Experiment gives unstrained HfC (B1 NaCl, Fm-3m) a C11 of 500 GPa (298 K) and a C12 of 114 GPa (298 K). Experiment gives unstrained HfC (Fm-3m) a shear modulus of 179 GPa (ceramic, 298 K, self-bonded sintered compact), a Young's modulus of 460 GPa and a C44 of 180 GPa. According to PBEsol, HfC in Fm-3m (on the lattice of NbC) has a near-Fermi-level density of states (DOS, window half-width ≈ 0.2 eV) of 0.137 states/eV per atom, a G_Hill of 238.6 GPa, a Hill-averaged Young's modulus of 589.6 GPa, a second-order elastic constant C11 of 808.0 GPa, a second-order elastic constant C12 of 153.7 GPa and a second-order elastic constant C44 of 192.7 GPa.